PBE gives yttrium orthoniobate (space group Cmmm, No. 65) (P = 3 GPa) a mean atomic volume of 13 Å³/atom. As measured, YNbO4 (C2/c) at ambient pressure has a volume of 12.36 Å³/atom (diffraction).

PBEsol gives Cd2SeTe (space group C222) (C222 order) a mean atomic volume of 31 Å³/atom.

PBE+D3(BJ) gives S$_{4}$Se$_{4}$Sn$_{3}$Ti (space group P3m1, No. 156) (+1.5% (0001) biaxial strain) a mean atomic volume of 24 Å³/atom.

PBE predicts that L12 MnPt$_{3}$ (space group Pm$\bar{3}$m, No. 221) (ferromagnetic configuration) has a mean atomic volume of 15 Å³/atom. When MnPt3 (Pm-3m) is measured, the volume is 14.80 Å³/atom (diffraction).

r2SCAN+rVV10 gives PbSSeSn (space group Amm2, No. 38) (-1% axial strain in the [100] direction) a mean atomic volume of 26 Å³/atom.

PET-MAD-S 1.6 (machine-learned potential) gives LaPd$_{2}$Si$_{2}$ (space group I4/mmm, No. 139) a mean atomic volume of 18 Å³/atom.

PBEsol gives O$_{8}$Si$_{3}$Zr (space group C222, No. 21) a mean atomic volume of 10 Å³/atom.

r2SCAN+rVV10 predicts that CoNi2Si6 (space group P-3m1) (-1.5% biaxial strain in the (0001) plane) has a mean atomic volume of 12 Å³/atom.